Within RPBE, hexagonal close-packed lutecium is found to have a bulk modulus B0 of 43 GPa. In experiments on it, the bulk modulus is 47.6 GPa (hcp). Within HSE06 with spin-orbit coupling, B2 caesium chloride (on the r2SCAN+rVV10 structure) is found to have a calculated direct gap Eg^dir of 6.58 eV. Measurements on CsCl (Pm-3m) find a band gap of 8.3 eV (CsCl type, mostly low-temperature values). Mn₄Nb₂O₉ in P3̄c1 was studied in r2SCAN+D4, where its calculated direct gap Eg^dir equals 1.96 eV. TmZn in Pm-3m was studied in BEEF-vdW, where its second-order elastic constant C33 equals 93.2 GPa, its second-order elastic constant C44 equals 48.1 GPa and its second-order elastic constant C66 equals 48.1 GPa. In experiments on it, the C44 is 52.2 GPa (300 K).